Calculated properties

GGA-PBEsol predicts that FrScO<sub>2</sub> [No. 122] has an elastic tensor component C<sub>13</sub> of 41.76 GPa, an elastic tensor component C<sub>33</sub> of 56.91 GPa, an elastic tensor component C<sub>44</sub> of 10.64 GPa, an isotropic Poisson ratio (VRH) of 0.370, a speed of sound (longitudinal, polycrystalline) of 3.435 km s⁻¹ and a polycrystalline shear wave velocity of 1.558 km s⁻¹.
sX-LDA predicts that HfZrPtSe<sub>6</sub> [No. 156] (under biaxial strain of -1% in the (0001) plane) (remark: doubtful: the gap is so narrow that the bands may be crossed or inverted) has a calculated band gap of 0.09 eV.
DD-PBE0 predicts that LiZrPtGa [No. 216] has a calculated band gap of 1.63 eV.
GGA-PBEsol predicts that CaMgTe2 [R-3m] has a bulk elastic modulus of 45 GPa.
SevenNet-0 (machine-learned potential) gives Tl<sub>2</sub>CdZnF<sub>6</sub> [No. 123] an elastic tensor component C<sub>44</sub> of 17.94 GPa, an isotropic Poisson ratio (VRH) of 0.332, a speed of sound (longitudinal, polycrystalline) of 3.544 km s⁻¹, a polycrystalline shear wave velocity of 1.778 km s⁻¹ and a Debye temperature (elastic) of 232.8 K.
GGA-PBEsol gives Ta<sub>5</sub>Ni [No. 10] a N(E) within ~0.4 eV of E<sub>F</sub> of 0.993 states/eV per atom and a highest Γ-point phonon frequency of the simulation cell of 195.8 cm-1.
HSE predicts that Ta<sub>3</sub>AuZn<sub>2</sub> [No. 123] (fixed Ta<sub>3</sub>CuZn<sub>2</sub> cell) has a frequency of the lowest Γ-point optical mode (negative values denote imaginary frequencies) of 80.35 cm-1.
r²SCAN gives SrMgF<sub>4</sub> (strontium magnesium fluoride) [No. 88] a CBM effective mass of 0.53 m0.
SOGGA gives Y<sub>3</sub>Rh<sub>2</sub>Ag [No. 123] (remark: doubtful) a N(E) within ~0.2 eV of E<sub>F</sub> of 0.723 states/eV per atom.
GGA-PBEsol gives CsRbH<sub>4</sub>N<sub>2</sub> [No. 6] (under biaxial strain of +3% in the (001) plane) (remark: without LO-TO splitting) a highest Γ-point phonon frequency of 3360 cm-1.
GGA-PBEsol predicts that GaAsO<sub>4</sub> (gallium arsenate) [No. 82] has a CBM effective mass of 0.52 m0.
GGA-PBEsol predicts that Cs3RbCu2P2 [Pm] (-1.2% biaxial strain in the (100) plane) has an atomic volume of 30.3 Å^3/atom.
r²SCAN gives SnHgS<sub>2</sub> [No. 5] (remark: doubtful: it relaxed to a cell whose proportions differ from the given one's by over 8%) a ΔH<sub>f</sub> of -0.31 eV atom⁻¹.
r²SCAN gives Zn6ZrO8 [Fm-3m] a hole effective mass (harmonic mean over directions) of 0.870 m0.
PBEsol+SOC predicts that YbIn<sub>2</sub>Sb<sub>2</sub> [No. 164] (fixed YbCd<sub>2</sub>Sb<sub>2</sub> cell) (remark: 4f levels left out) has a calculated band gap of 0.00 eV.
r²SCAN predicts that Sc6Al2CN [Fm-3m] has a ΔH<sub>f</sub> of -0.99 eV atom⁻¹.
r2SCAN+rVV10 predicts that LaPtAsO [No. 129] has a ΔH<sub>f</sub> of -2.05 eV atom⁻¹.
r²SCAN predicts that Li<sub>2</sub>MgCd [No. 225] has a ρ(300 K) of 8.1 micro-ohm cm.
GGA-PBEsol predicts that AlInGa2P3As [Cm] has a frequency of the lowest Γ-point optical mode (negative values denote imaginary frequencies) of 80.09 cm-1.
HSE gives MgZn4S2Se3 [R3m] (remark: without LO-TO splitting) a highest Γ-point phonon frequency of 355 cm-1.
r²SCAN gives Zn<sub>5</sub>In<sub>2</sub>S<sub>8</sub> [No. 119] a hole effective mass (harmonic mean over directions) of 0.581 m0.
PET-OMAD-S (machine-learned potential) gives Sr<sub>2</sub>TiNbO<sub>6</sub> [No. 87] an atomic volume of 12.3 Å^3/atom.
HSE predicts that Be2Si2P3Sb [C2] (remark: doubtful: it includes the strain energy of another functional's geometry) has a ΔH<sub>f</sub> of -0.28 eV atom⁻¹.
rMS-RPBEl gives RuScSr₂O₆ [Fm3̄m] (at the lattice parameters of Ba₂ScRuO₆) a net spin moment of 0.30 μ_B/atom.
GGA-PBEsol gives Rb<sub>2</sub>KAu<sub>3</sub>Bi<sub>2</sub> [No. 166] (under 2 GPa) a frequency of the lowest Γ-point optical mode (negative values denote imaginary frequencies) of 31.24 cm-1.
BEEF-vdW gives Ni3Sb [P63/mmc] an atomic volume of 13.2 Å^3/atom. Experiment gives Ni3Sb (Pmmn) a volume of 13.02 Å³/atom (diffraction).
PET-OMat-S (machine-learned potential) gives V<sub>2</sub>MnIr<sub>3</sub> [No. 123] a highest Γ-point phonon frequency of the simulation cell of 242.4 cm-1.
LDA predicts that Sc<sub>6</sub>As<sub>2</sub>PSe<sub>3</sub> [No. 12] has a N(E) within ~0.4 eV of E<sub>F</sub> of 0.387 states/eV per atom and an energy of mixing ΔE<sub>mix</sub> (reference states: Sc<sub>2</sub>AsSe and Sc<sub>2</sub>PSe, both in space group P4/mmm) of -1.175 meV/atom.
r²SCAN predicts that Al<sub>3</sub>B<sub>3</sub>As<sub>4</sub>Sb<sub>2</sub> [No. 156] (under biaxial strain of +1.5% in the (0001) plane) (remark: without LO-TO splitting) has a highest Γ-point phonon frequency of 616 cm-1.
HSE gives RbNaAg<sub>4</sub>Au<sub>2</sub>S<sub>4</sub> [No. 12] an atomic volume of 29.3 Å^3/atom.
r²SCAN gives Cs<sub>3</sub>Rb<sub>5</sub>Se<sub>4</sub> [No. 6] (fixed Cs<sub>3</sub>Rb<sub>5</sub>Te<sub>4</sub> cell) a frequency of the lowest Γ-point optical mode (negative values denote imaginary frequencies) of 18.89 cm-1.
HSE predicts that Ba<sub>2</sub>TaNO<sub>3</sub> [No. 63] has a calculated minimum direct energy gap of 1.993 eV.